Simulation summary

Calculations on an Al$_{\mathrm{Ti}}^{×}$ center in TiRhCuAl [F-43m, no. 216] (32-atom cell, from the pure elements) with DFT-PBEsol yield a formation energy E$_f$ of 0.1 eV.
Calculations on Ti$_2$CoCu$_2$ [I4/mmm, no. 139] with DFT-r2SCAN yield a unit cell dimension a of 3.070 Å, a cell length c of 13.85 Å, a ρ$_{calc}$ of 7.167 g cm⁻³, a mean distance to the closest neighbouring atom of 2.548 Å and a Ti–neighbour distance averaged over the 14 closest atoms of 2.752 Å.
Calculations on B20 PtAl [P2$_1$3, no. 198] with r2SCAN+D3(BJ)-ATM yield a density of states within about 0.4 eV of the Fermi energy of 0.224 states/eV per atom.
Calculations on a Sn$_{\mathrm{In}}$ center in La$_2$InBi$_5$ [Cmmm, no. 65] (1 in 4) with DFT-r2SCAN yield a unit cell dimension a of 9.731 Å, a lattice parameter b of 9.926 Å, a cell length c of 5.108 Å, an average of the 12 shortest interatomic distances from the doping site of 3.518 Å and a relative change in volume per atom of 0.018 %.
Calculations on Y3TaPd12 [P4/mmm] with DFT-r2SCAN yield a unit cell dimension a of 4.051 Å and a cell length c of 16.21 Å.
Calculations on a Sc$_{\mathrm{V}}$ center in zircon-type LaVO$_4$ (1 in 6) with DFT-r2SCAN (remark: doubtful) yield a net μ$_{spin}$ per cell of 2 μB.
Calculations on the (11-20) surface of RhPt3 [R-3m] (4.1 Å film) with vdW-DF-cx yield a workfunction of 5.0 eV.
Calculations on PrZnSbO [P4/nmm, no. 129] with PET-OMat-S (machine-learned potential) yield an atomic volume of 21 Å³/atom.
Calculations on an Al$_{\mathrm{Ga}}$ center (site 2 of 2) in La$_3$Ga$_5$SnO$_{14}$ [P321, no. 150] (1 in 10) with TPSSh yield a theoretical widest DOS gap near the Fermi level E$_F$ of 4.648 eV and a theoretical electronic gap between occupied and empty levels of 4.648 eV. As measured, undoped La3Ga5SnO14 (P321) has a band gap of 4.6 eV (UV-vis absorption edge).
Calculations on the (10-10) KSrSb surface [P6$_3$/mmc, no. 194] (10.0 Å film) with rev-vdW-DF2 (remark: doubtful: it includes the strain energy of another functional's geometry) yield a surface energy σ of 0.9 J m⁻².
Calculations on an Ir$_{\mathrm{In}}^{×}$ center in IrIn$_2$ [Fm-3m, no. 225] (24-atom cell, Ir-rich) with PET-OMat-S (machine-learned potential) yield a formation energy E$_f$ of 1.2 eV.
With MS-B86bl, we obtain for an In$_{\mathrm{Pd}}$ center in SrMgPdGe$_2$ [I-4m2, no. 119] (1 in 5) a density of states within about 0.4 eV of the Fermi energy of 0.272 states/eV per atom.
Calculations on Ba$_2$UMnS$_2$O$_4$ [I4/mmm, no. 139] with r2SCANh (remark: doubtful: it includes the strain energy of another functional's geometry) yield an energy of mixing ΔE$_{mix}$ (reference states: Ba$_2$UMnO$_6$ and Ba$_2$UMnS$_6$, both in space group Fm-3m) of 34.94 meV/atom.
With DFT-PBEsol, we obtain for the (110) YSc$_4$ surface [I4/m, no. 87] (20.7 Å film) a workfunction of 3.1 eV.
With DFT-PBEsol, we obtain for a V$_{\mathrm{P}}^{×}$ center in ordered GaP$_{0.25}$As$_{0.25}$Sb$_{0.5}$ [R3m, no. 160] (32-atom cell, from the pure elements) (remark: doubtful: a label or description may not fit the structure that was computed) a formation energy E$_f$ of 2.2 eV.
With HISS, we obtain for MoRu3Al2 [P4/mmm] a density of states within about 0.2 eV of the Fermi energy of 0.395 states/eV per atom.
With N12, we obtain for a neutral Li interstitial in CsRbHgF6 [P3m1] (27-atom cell) a density of states within about 0.4 eV of the Fermi energy of 0.586 states/eV per atom.
Calculations on a V$_{\mathrm{Se}}^{×}$ center (site 3 of 6) in RaGa$_2$SiSe$_6$ [P1, no. 1] (30-atom cell, from the pure elements) with OFR2 (remark: doubtful: it includes the strain energy of another functional's geometry) yield a formation energy E$_f$ of 2.0 eV.
With DFT-PBEsol, we obtain for the (010) BiAs$_3$Se$_6$ surface [P2$_1$/m, no. 11] (3.8 Å film) a mean distance to the closest neighbouring atom of 2.441 Å, a slab thickness between the outermost nuclei of 2.750 Å and a shortest interatomic contact of 2.385 Å.
Calculations on a V$_{\mathrm{Ba}}^{×}$ center (next to 3 Rh) in Ba$_8$Rh$_3$Ag [R-3m, no. 166] (24-atom cell) with DFT-r2SCAN yield an average outward movement of the atoms coordinating the defect site of 0.283 Å and a largest host-atom relaxation distance of 0.340 Å.
With DFT-r2SCAN, we obtain for a Ga$_{\mathrm{Hf}}^{×}$ center (14-fold site) in Hf$_6$CuGa$_2$ [P-62m, no. 189] (27-atom cell) a density of states within about 0.4 eV of the Fermi energy of 0.761 states/eV per atom.
With PBEsol+D3(BJ), we obtain for the (100) SrO$_2$ surface [Immm, no. 71] (18.9 Å film) (remark: doubtful: it includes the strain energy of another functional's geometry) a surface energy σ of 1.1 J m⁻².
Calculations on the (001) ZnAs$_2$ surface [P2$_1$/c, no. 14] (11.7 Å film) with DFT-r2SCAN yield a surface energy σ of 0.7 J m⁻².
Calculations on Au$_4$Si [C222$_1$, no. 20] with r2SCAN+SOC yield a density of states within about 0.2 eV of the Fermi energy of 0.106 states/eV per atom.